Computed values

formula & symmetry & case & functional & remark & result & experiment \\
\hline
MoRuP & P-62m & (10-10) surface, 21.0 Å film & r²SCAN+rVV10 & - & work function 4.1 eV & - \\
Hg2STe & R3m & I substituting for Te, 1 in 7 & PBE & - & substitution energy -0.4 eV & - \\
monoclinic FeO$_{4}$Ta & C2/m, no. 12 & - & PBEsol & - & largest spin moment on one atom 4.017 μB & FeO4Ta (P42/mnm): ordered moment 2.96 μB (for Fe, 77 K) \\
Mg3SnSi2N6 & P31m & - & PET-OMat-S+D3(BJ) (machine-learned potential) & - & formation energy -0.8 eV per atom & - \\
rhombohedral ordered Sn$_{0.5}$Ge$_{0.5}$Te & R3m, no. 160 & (11$\bar{2}$0) slab, 8.6 Å film & PBE & doubtful: it includes the strain energy of another functional's geometry & surface energy 0.2 J/m² & - \\
MgTe & - & thin (10$\bar{1}$0)-oriented layer, about 7 Å thick, with Se for the outermost Te & PBEsol+D4 & - & ionization potential 5.6 eV & - \\
α-Co$_{2}$Si & - & Cu incorporated on the Co sublattice (Cu$_{\mathrm{Co}}$) (site 1 of 2), 1 in 16 & PBEsol & - & substitution energy 0.7 eV & - \\
orthorhombic AgCuS & Cmcm, no. 63 & (010) slab, 10.1 Å film & r2SCAN & - & ionization potential 5.0 eV & - \\
Co3Fe & Pm-3m & - & PBE & - & density 8.665 g/cm³; mean distance to the nearest neighbour 2.507 Å; lattice constant a 3.546 Å; mean distance from Co to its 12 nearest neighbours 2.507 Å & - \\
cubic ordered Mg$_{0.75}$Zn$_{0.25}$Te & P$\bar{4}$3m, no. 215 & Cl incorporated on the Te sublattice (Cl$_{\mathrm{Te}}$), 1 in 16 & PBE0 & doubtful & net spin moment of the cell 1 μB & - \\
2H-CSi & - & (10$\bar{1}$0) slab, 10.7 Å film, hydrogen-capped & HSE06@PBE & - & computed band gap 3.7 eV & bulk CSi (2H, P63mc): band gap 3.3 eV \\
monoclinic ordered Ta$_{0.5}$Nb$_{0.5}$C & Pm, no. 6 & - & MACE-MPA-0 (machine-learned potential) & - & shear modulus (Hill average) 80.59 GPa; Young's modulus (Hill average) 220.0 GPa; highest zone-centre vibration of the computed cell 762.0 cm⁻¹; Poisson's ratio (Hill average) 0.365; longitudinal speed of sound in a polycrystal 6.135 km/s; transverse speed of sound in a polycrystal 2.829 km/s & - \\
HfZrO4 & P21 & (001) surface, 15.6 Å film & PBE & - & electron affinity 1.0 eV & - \\
ordered Hg$_{0.5}$Zn$_{0.5}$F$_{2}$ & - & thin (100)-oriented layer, about 10 Å thick ({110} on the underlying tetragonal axes) & WC & - & electron affinity 5.9 eV & - \\
cubic Au & Im$\bar{3}$m, no. 229 & (111) slab, 8.4 Å film & PBE+D3 & - & work function 4.9 eV & Au (fcc, Fm-3m): work function 5.555 eV ((111) face, laser ARPES) \\
spinel CdCr$_{2}$S$_{4}$ & - & - & WC & - & net magnetic moment 0.9 μB per atom & saturation moment per atom 0.843 μB (spinel) \\
6R-S$_{2}$Ta & - & 2D form, 2 layers & PBE & doubtful & work function 5.0 eV & S2Ta (P63/mmc): work function 5.6 eV \\
MgSiO3 & C2/m & (100) surface, 20.7 Å film & PBEsol & - & electron affinity 3.2 eV & - \\
Ga4AlP5 & R3m & - & PBEsol & - & lattice constant a 3.851 Å; lattice constant c 47.15 Å; density 3.791 g/cm³; mean distance to the nearest neighbour 2.356 Å; shortest distance between two atoms 2.354 Å & - \\
InAuSb2 & R3m & (11-20) surface, 9.0 Å film & PBE & - & surface energy 0.3 J/m² & - \\
rhombohedral C$_{2}$SiTa & R3m, no. 160 & (11$\bar{2}$0) slab, 4.8 Å film & SevenNet-l3i5 (machine-learned potential) & - & surface energy 1.8 J/m² & - \\
rutile CrO$_{2}$ & P4$_{2}$/mnm, no. 136 & (100) slab, 4.4 Å film & PBEsol & - & surface energy 1.1 J/m² & - \\
rock-salt SSc & Fm$\bar{3}$m, no. 225 & (110) slab, 10.9 Å film & PET-OMat-S (machine-learned potential) & - & surface energy 0.9 J/m² & - \\
cubic MgO & Fm$\bar{3}$m, no. 225 & (001) slab, 8.5 Å film & PBE & - & computed band gap 3.5 eV & bulk MgO (rock salt, Fm-3m): band gap 7.83 eV \\